First-principles data

[TPSS] ordered Sn0.5Ge0.5O2 (Cmmm): calculated electronic band gap = 0.88 eV
[SevenNet-l3i5 (machine-learned potential)] Ta2AgLiO6 (R3): elastic stiffness c44 = 47.88 GPa, Poisson's ratio (Voigt–Reuss–Hill average) = 0.278, longitudinal sound velocity vl (polycrystalline) = 4.737 km s⁻¹, transverse sound velocity vt of the polycrystalline aggregate = 2.628 km s⁻¹, θD^el = 381.9 K
[LDA] BiRh2 (Fm-3m): DOS near EF (about ±0.2 eV) = 0.457 states/eV per atom, average Fermi velocity = 6.400 10⁵ m/s
[HSE06@PBE] AgLuS2 (I41/amd), +1.6% biaxial strain in the (100) plane, other dimensions held: calculated electronic band gap = 1.79 eV
[LDA] MoLa2SbSe2 (P-4m2), at 3 GPa: calculated electronic band gap = 0.00 eV
[PBEsol] Li2SrTaNbO7 (I4mm), -2% uniaxial strain along [001]: unit-cell parameter a = 3.959 Å, c-axis length = 17.72 Å, density = 5.828 g/cc, average nearest-neighbor distance = 2.024 Å, shortest bond length from Li to its first coordination sphere = 2.039 Å, maximum first-shell bond length around lithium = 2.040 Å
[r2SCAN] La3NbO7 (Cmcm), -3.6% biaxial strain in the (001) plane: unit-cell parameter a = 10.78 Å, lattice constant b = 7.284 Å, c-axis length = 7.992 Å, density = 6.579 g/cc, average nearest-neighbor distance = 2.127 Å, shortest bond length from Nb to its first coordination sphere = 1.964 Å; vs experimental value: La3NbO7 (Cmcm): a = 11.176, b = 7.639, c = 7.761 Å (polycrystal, X-ray diffraction, on the paper's own axes)
[PBE] CuMnSb (I-4m2), -1% uniaxial strain along [001]: DOS near EF (about ±0.4 eV) = 0.391 states/eV per atom, highest spin magnetic moment among all atomic sites = 3.729 μB; vs experimental value: unstrained CuMnSb (cubic half-Heusler, F-43m): ordered moment = 3.9 μB (for Mn)
[PET-OMat-S (machine-learned potential)] Ag2Au3 (P4/mmm) (remark: without LO-TO splitting): maximum zone-center phonon frequency (no LO-TO splitting) = 139 cm-1
[SevenNet-0 (machine-learned potential)] Zn2CdO3 (P3m1): volume per atom = 13.8 Å3/atom
[PET-MAD-S 1.6 (machine-learned potential)] Ta2O5 (tantalum pentoxide) (Cmmm), -1% biaxial strain in the (010) plane: volume per atom = 13.6 Å3/atom; vs experimental value: unstrained Ta2O5 (Pmmm): volume = 12.73 Å³/atom (diffraction)
[LDA] MnTe (manganese telluride) (P63/mmc): average Fermi velocity = 3.349 10⁵ m/s, highest spin magnetic moment among all atomic sites = 4.169 μB; vs experimental value: ordered moment = 5 μB (NiAs type, for Mn)